First-principles data

With DFT-PBEsol, we obtain for Cs5Cl3Br2 (Cmmm) (+2% uniaxial strain along [010]) a calculated band gap of 4.62 eV. Calculations on wurtzite CuCl (P63mc) (+3% biaxial strain in the (0001) plane) with GW (G0W0 from LDA) yield a calculated band gap of 1.74 eV. As measured, unstrained CuCl (F-43m) has a band gap of 3.4 eV (4 K).